Calculated properties

Zn3HgCd3S7 [R3m, #160] | r2SCAN | volume: 23 Å³ per atom
Zn2Cd2STe2Se [Pm, #6] | LDA | volume: 27 Å³ per atom
Zn2SSe [P3m1, #156] | Stillinger-Weber (force field) | volume: 21 Å³ per atom
PbCl4 (lead tetrachloride) [C2/c, #15], P = 3 GPa | rVV10 | volume: 25 Å³ per atom
Sn5C [P3m1, #156] | r2SCAN | volume: 29 Å³ per atom
Zr2P2S [I4/mmm, #139] | PBEsol | volume: 29 Å³ per atom
orthorhombic palladium monosilicide, -2% biaxial strain parallel to (001) | LDA | volume: 14 Å³ per atom; vs expt.: unstrained PdSi (Pnma): volume = 14.51 Å³/atom (diffraction)
B3AlN3As [Cm] | MACE-MPA-0 (machine-learned potential) | volume: 9 Å³ per atom